{"compound": "BaMn3As3", "space_group": "P63/m", "system": "(10-10) surface, 15.0 Å film", "method": "DFT (PBEsol)", "remark": "doubtful", "WF [eV]": 3.11}
{"compound": "barium vanadium fluoride (BaV2F6)", "space_group": "P-31m, trigonal", "system": "(11-20)-oriented surface, slab thickness = 5.5 Å", "method": "PBEsol+DMFT", "remark": "not the ground state", "largest local d moment surviving at long times in the paramagnet [μ_B]": 2.959, "maximum instantaneous local moment of a d shell [μ_B]": 2.994}
{"compound": "PdSiS3", "space_group": "C2/m, monoclinic", "system": "substitutional Sb on the Pd site (Sb_Pd), site fraction 1/6", "method": "mTASK", "total spin moment per cell [μ_B]": 1, "max. atomic spin moment m_s [μ_B]": 0.511}
{"compound": "lanthanum iridium oxide (La2IrO5)", "space_group": "I-4, tetragonal", "system": "substitutional N on the O site (N_O) (next to 1 Ir), site fraction 1/20", "method": "r2SCAN+D3(BJ)", "electronic DOS in a window of about ±0.4 eV centered on the Fermi energy [states/eV per atom]": 0.203, "spin polarization ratio near the Fermi energy [%]": -1.74, "total spin moment per cell [μ_B]": 1, "max. atomic spin moment m_s [μ_B]": 1.162}
{"compound": "α-Zn3V2O8", "system": "substitutional Cu on the vanadium site (Cu_V), site fraction 1/4", "method": "r2SCAN+rVV10", "total spin moment per cell [μ_B]": 4, "max. atomic spin moment m_s [μ_B]": 1.039}
{"compound": "Ta-Ni-Ga compound TaNi6Ga", "space_group": "P-6m2, hexagonal", "system": "neutral Ni monovacancy (V_Ni) (site 1 of 2), 24-site supercell", "method": "SOGGA", "electronic DOS in a window of about ±0.4 eV centered on the Fermi energy [states/eV per atom]": 0.638}
{"compound": "CoGa2Al6", "space_group": "Immm", "system": "(100) surface, 8.2 Å film", "method": "r2SCAN meta-GGA", "calculated E_g [eV]": 0.00}
{"compound": "Ge2SbTe4", "space_group": "C2/m, monoclinic", "method": "DFT-LDA", "electronic DOS in a window of about ±0.2 eV centered on the Fermi energy [states/eV per atom]": 0.433}
{"compound": "ordered Mg0.4Zn0.6S0.8Se0.2", "space_group": "I-4m2, tetragonal", "method": "r2SCAN meta-GGA", "direction-averaged hole mass m_h (harmonic mean) [m₀]": 0.533}
{"compound": "ordered Sr0.5Ca0.5SnO3", "space_group": "Pmn21, orthorhombic", "system": "substitutional vanadium on the Sn site, site fraction 1/8", "method": "DFT (PBEsol)", "calculated occupied-unoccupied gap [eV]": 0.102}
{"compound": "In4Al3As2Sb5", "space_group": "Cm, monoclinic", "system": "substitutional Pb on the In site (Pb_In) (site 3 of 4), site fraction 1/12", "method": "HSEsol", "calculated occupied-unoccupied gap [eV]": 0.000}
{"compound": "titanium iron palladium antimonide (Ti2FePdSb2)", "space_group": "I-42d, tetragonal", "method": "BEEF-vdW", "electron effective mass m* [m₀]": 1.57}
{"compound": "Sr-Ag-In compound Sr3Ag2In9", "space_group": "C2/m, monoclinic", "system": "neutral In-on-Sr antisite (In_Sr) (17-fold site), 28-atom simulation cell, with respect to the elemental phases", "method": "HSE06 hybrid DFT", "remark": "doubtful: it includes the strain energy of another functional's geometry", "formation energy [eV]": 2.15}
{"compound": "W-Zn-Al compound WZnAl2", "space_group": "I-4m2, tetragonal", "system": "(100)-oriented surface, slab thickness = 9.2 Å", "method": "r2SCAN meta-GGA", "nearest-neighbor distance averaged over all atoms [Å]": 2.599, "film thickness measured between the outermost atomic centers [Å]": 7.556, "shortest interatomic distance [Å]": 2.554}
{"compound": "double perovskite Ba2YSbO6", "system": "substitutional In on the Y site (In_Y), site fraction 1/4", "method": "HISS", "calculated largest energy gap near the Fermi level [eV]": 5.849, "calculated occupied-unoccupied gap [eV]": 5.849}
{"compound": "Y-Sc-Pt compound YScPt2", "space_group": "Fm-3m, cubic", "system": "(110)-oriented surface, slab thickness = 4.8 Å", "method": "optB88-vdW", "WF [eV]": 3.37}
{"compound": "lanthanum cobalt palladium antimonide (LaCoPdSb2)", "space_group": "P4/nmm, tetragonal", "system": "(110)-oriented surface, slab thickness = 4.5 Å", "method": "DFT (PBEsol)", "surface energy γ [J/m²]": 0.95}
{"compound": "copper zinc tin sulfide (Cu2ZnSnS4)", "space_group": "Pmn21, orthorhombic", "expt.": "Cu2ZnSnS4 (tetragonal, I-4): density 4.6 g/cm³", "method": "r2SCAN meta-GGA", "lattice constant a [Å]": 7.605, "b [Å]": 6.614, "cell length c [Å]": 6.304, "mass density [g/cm³]": 4.602, "nearest-neighbor distance averaged over all atoms [Å]": 2.317, "average distance between Sn and its 4 nearest neighbours [Å]": 2.436}
{"compound": "strontium hafnium aluminum oxide (Sr2HfAlO6)", "space_group": "Fm-3m, cubic", "method": "BLYP", "electronic DOS in a window of about ±0.4 eV centered on the Fermi energy [states/eV per atom]": 0.505}
{"compound": "SrTa4O11", "space_group": "P6322", "system": "Na substituting for Ta (site 1 of 2), 1 in 8", "method": "DFT-LDA", "total spin moment per cell [μ_B]": 3.998, "max. atomic spin moment m_s [μ_B]": 0.433}
{"compound": "Yb-Hg compound YbHg", "space_group": "Pm-3m, cubic", "expt.": "a = 3.731 Å (diffraction)", "method": "r2SCAN meta-GGA", "lattice constant a [Å]": 3.702, "mass density [g/cm³]": 12.23, "nearest-neighbor distance averaged over all atoms [Å]": 3.206, "shortest interatomic distance [Å]": 3.206}
{"compound": "cadmium indium oxide (CdIn2O4)", "space_group": "I41/amd, tetragonal", "system": "substitutional Cr on the In site (Cr_In), site fraction 1/8", "method": "PBEsol+DMFT", "largest local d moment surviving at long times in the paramagnet [μ_B]": 2.952, "maximum instantaneous local moment of a d shell [μ_B]": 3.081}
{"compound": "strontium osmium oxide (Sr2OsO6)", "space_group": "P-3, trigonal", "system": "neutral O monovacancy (V_O), 27-atom simulation cell, with respect to the elemental phases", "method": "HSE06 hybrid DFT", "remark": "doubtful: it includes the strain energy of another functional's geometry", "formation energy [eV]": 0.06}
{"compound": "Sc4LiAg3Se8", "space_group": "I-4", "method": "PET-OMat-S (machine-learned potential)", "v_t (polycrystal) [km/s]": 2.264, "θ_D from elastic constants [K]": 268.8}